At the r²SCAN+SOC level, ScAsTe in P4/nmm shows a density of states N(E) averaged over approximately E_F ± 0.2 eV of 0.337 states/eV per atom. At the HSE06 level, RuRhTe4 in P21/c shows a density of states N(E) averaged over approximately E_F ± 0.4 eV of 0.455 states/eV per atom. According to AM05, Fe2Co3PtNi2 in Cmmm (remark: doubtful: it includes the strain energy of another functional's geometry) has a formation energy of -0.05 eV per atom. According to PBEsol, ordered Zn0.3Cd0.1Hg0.6S0.2Te0.8 in Cm has a volume per atom of 30.6 Å³/atom. At the HISS level, the (110) surface of SrAg2Te2 in C2/c (9.7 Å film) shows an electron affinity χ of 3.18 eV. According to HSE06, aluminum incorporated on the niobium sublattice (Al_{Nb}) in trilithium niobate in I-43m (1 of 4 replaced) has a calculated largest gap near E_F of 3.240 eV, a calculated occupied-unoccupied gap of 1.962 eV, a net spin magnetization integrated over the cell of 2 μB and a largest local magnetic moment (spin contribution) of 0.587 μB. At the PET-MAD-S 1.6 (machine-learned potential) level, ZrMoHfTaC2N2 in C2/m shows an incompressibility of 245 GPa. According to HSE06+D3, a free-standing 2D crystal of Ca2CdI6 in C2/m (2 monolayers) has a mean distance to the closest neighbouring atom of 3.073 Å, a thickness between the outermost atoms of 10.78 Å and an avg. interlayer spacing of 7.194 Å. At the mBEEF level, Y6As2PS3 in P-1 shows a density of states N(E) averaged over approximately E_F ± 0.4 eV of 0.302 states/eV per atom. At the r2SCAN level, the (010) surface of zirconium(IV) oxide in C2/m (slab thickness = 11.8 Å) shows an electron affinity χ of 2.42 eV. Measurements on ZrO2 (phase not stated) find an electron affinity of 2.4 eV. At the r2SCAN level, the (110) surface of Hf3Ru2Pd in P4/mmm (slab thickness = 9.0 Å) shows a density of states N(E) averaged over approximately E_F ± 0.2 eV of 0.654 states/eV per atom. According to HSE06, V4W3Cr in P4/mmm (remark: doubtful: it includes the strain energy of another functional's geometry) has a formation energy of 0.06 eV per atom. At the PBEsol level, the (110) surface of ordered Hf0.6Zr0.4C in I4/mmm (slab thickness = 9.3 Å) shows a specific surface energy of 1.93 J/m2. According to r2SCAN, sodium incorporated on the magnesium sublattice (Na_{Mg}) in MgIn2Po4 in I-4 (1 of 5 replaced) has an energy of substitution of 0.86 eV. According to SCAN+rVV10, a neutral tin-on-germanium antisite defect (Sn_{Ge}) (site 1 of 3) in SnGe4O9 in C2 (28 atoms per supercell) has a calculated largest gap near E_F of 3.689 eV and a calculated occupied-unoccupied gap of 3.689 eV. According to r2SCAN, B1 iron monoxide has a density of states N(E) averaged over approximately E_F ± 0.4 eV of 0.674 states/eV per atom, a spin polarization around the Fermi energy of -99.77 % and a largest local magnetic moment (spin contribution) of 3.678 μB. As measured, it has an ordered moment of 4.03 μB (for Fe, for the composition Fe₀.₉₉O, at 8 K, by neutron diffraction, on a powder). According to PET-OMat-S (machine-learned potential), the (110) surface of MgPtAs in F-43m (slab thickness = 6.4 Å) has a specific surface energy of 0.85 J/m2. At the PET-OMat-S (machine-learned potential) level, Ni3PdPt4Sn4 in Cm shows a Voigt–Reuss–Hill shear modulus of 35.41 GPa, a Young's modulus (Voigt–Reuss–Hill average) of 96.72 GPa, an ω_max(Γ) of the simulation cell of 223.0 1/cm, a ν_H of 0.366, a longitudinal sound speed in the polycrystalline material of 3.630 km s⁻¹ and a transverse sound velocity v_t of the polycrystalline aggregate of 1.671 km s⁻¹. According to PET-OMat-S (machine-learned potential), a neutral niobium-on-yttrium antisite defect (Nb_{Y}) in YNbSn in P4/nmm (24 atoms per supercell, pure elements as reference) has a formation enthalpy of 1.74 eV. At the PBEsol level, the (010) surface of Pd3In2As in Cmc21 (slab thickness = 10.2 Å) shows a work function Φ of 4.45 eV. According to PBEsol, the (010) surface of SrCuMnSe3 in P21/m (slab thickness = 3.9 Å) has a work function Φ of 4.69 eV. According to HSE12, the (100) surface of Y3Sc2InN6 in C2/m (slab thickness = 10.0 Å) has a VBM depth below vacuum of 3.74 eV. According to LDA, ordered LaRuGe0.5Si0.5 in P4mm has a calculated E_gap of 0.00 eV. According to PBEsol, Mg3YSc3 in P63/m has an incompressibility of 46 GPa.